Compound & Symmetry & System & Theory & Remark & Result & expt. \\
\hline
rhombohedral CdCr$_{2}$VO$_{6}$ & R3, no. 146 & R3 order with 75% unlike pairs & PBEsol & - & net magnetization 0.70 Bohr magnetons per atom & - \\
trigonal ordered ZrSe$_{1.2}$Te$_{0.8}$ & P$\bar{3}$m1, no. 164 & -0.5% biaxial strain in the (0001) plane & r2SCAN+rVV10 & - & density of electronic states g(E) within roughly 0.4 eV on either side of the Fermi level 0.230 states/eV per atom; E$_{strain}$ 0.448 meV/atom; average in-plane stress (σ$_{xx}$ + σ$_{yy}$)/2 (tensile > 0) -0.507 GPa & - \\
MgLa2ZrO6 & R-3 & - & BLYP & doubtful: it includes the strain energy of another functional's geometry & E$_{form}$ -3.45 eV per atom & - \\
GdCoPb5 & P4/mmm & -1% biaxial strain in the (001) plane & HSE06 & - & theoretical electronic band gap 0.00 eV & - \\
hexagonal YSi$_{2}$ & P6/mmm, no. 191 & -2% uniaxial strain along [0001] & mBEEF & - & V/N 18.7 Å³ per atom & unstrained YSi2 (P6/mmm): volume 17.53 Å³/atom (diffraction) \\
tetragonal NbPt & P4/nmm, no. 129 & on the lattice of NbCu & r²SCAN & - & average nearest-neighbor distance 2.634 Å; ⟨d⟩ from the Pt site to its 14 NNs 2.883 Å & - \\
La2CuN3 & Immm & - & r²SCAN & - & net magnetization 0.05 Bohr magnetons per atom & - \\
cubic CsSbN$_{2}$ & Fd$\bar{3}$m, no. 227 & - & HSE06 & - & unit-cell edge length a 8.867 Å; mass density 5.386 g/cm^3; average nearest-neighbor distance 2.359 Å; minimum first-shell distance around N 1.920 Å; first-shell N bond distance (max.) 1.920 Å & - \\
Mn4Co8SnPb3 & Pm-3m & - & SCAN+rVV10 & - & density of electronic states g(E) within roughly 0.4 eV on either side of the Fermi level 0.615 states/eV per atom; spin polarisation in the vicinity of the Fermi level -15.29 %; highest spin moment of any atom 3.617 μB & - \\
Si2CGe & Pmc21 & -0.5% biaxial strain in the (100) plane & PBEsol & - & density of electronic states g(E) within roughly 0.2 eV on either side of the Fermi level 0.080 states/eV per atom; E$_{strain}$ 0.675 meV/atom; average in-plane stress (σ$_{xx}$ + σ$_{yy}$)/2 (tensile > 0) -1.465 GPa & - \\
F & Fmmm & at 4 GPa & r2SCAN+D3(BJ) & - & V/N 11.1 Å³ per atom & - \\
cubic ReSTe & F$\bar{4}$3m, no. 216 & +3% uniaxial strain along [110] & PBEsol & - & E$_{strain}$ 6.153 meV/atom; longitudinal stress in uniaxial tension (+) or compression (−) 3.011 GPa & - \\